Task: estimate the MEAM (force field) result for TiN ((001) plane strained biaxially by -3%).
Answer: mean atomic volume 9.1 Å^3/atom
As measured, unstrained TiN (Fm-3m) has a volume of 9.51 Å³/atom (diffraction).

Q: What does r²SCAN+rVV10 give for TlCl (space group Fm-3m)?
A: The mean atomic volume is 32.2 Å^3/atom.
Experiment gives TlCl (Pm-3m) a volume of 29.68 Å³/atom (diffraction).

Q: What does PET-OMat-S+D3(BJ) (machine-learned potential) give for GaN?
A: The enthalpy of formation is -0.62 eV atom⁻¹.
In the lab, it shows a formation enthalpy of -100 kJ/mol.

Q: What does PET-MAD-S 1.6 (machine-learned potential) give for a sheet of YZrCl2 (under an in-plane biaxial strain of +1.2%)?
A: The strain energy is 2.453 meV atom⁻¹ and the mean in-plane stress (σxx + σyy)/2 (negative in compression) is 1.150 N/m.

Task: estimate the SevenNet-0 (machine-learned potential) result for Zr2CN (space group P4/mmm).
Answer: modulus of rigidity (Hill average) 124.8 GPa, VRH Young's modulus 319.1 GPa, elastic modulus C11 393.2 GPa, elastic modulus C12 191.3 GPa, elastic modulus C13 126.0 GPa and elastic modulus C33 485.8 GPa

Task: estimate the PBEsol result for cubic BaTiO3 ((110) plane strained biaxially by +1.5%).
Answer: mean atomic volume 12.9 Å^3/atom
Measurements on unstrained BaTiO3 (Pm-3m) find a volume of 12.86 Å³/atom (diffraction).

Q: What does PBE give for GaBi (space group R-3m) (remark: doubtful)?
A: The total energy with respect to the CsCl structure type is 35.35 meV atom⁻¹.

Task: estimate the r2SCAN result for MoTiC2 (space group P3m1).
Answer: enthalpy of formation -0.20 eV atom⁻¹

Task: estimate the RPBE result for Ru4Ir (space group Cm) (+3% uniaxial strain along [010]).
Answer: N(E) within ~0.2 eV of EF 0.799 states/eV per atom

Q: What does PBEsol give for PdTe (space group P42/m)?
A: The density is 8.219 g/cm³, the nearest-neighbor distance averaged over all atoms is 2.597 Å, the a-axis lattice constant is 7.146 Å, the cell length c is 7.408 Å and the ⟨d⟩ from the Te site to its 4 NNs is 2.607 Å.
In the lab, PdTe (kotulskite, nickeline type, P63/mmc) shows a density of 9.18 g/cm³.

Q: What does r2SCAN give for Ga3AlO6 (space group Cm) (remark: doubtful: it includes the strain energy of another functional's geometry)?
A: The enthalpy of formation is -2.33 eV atom⁻¹.

Task: estimate the PBEsol result for Ba3ZrSn2O9 (space group P4/mmm).
Answer: CBM effective mass 0.25 mₑ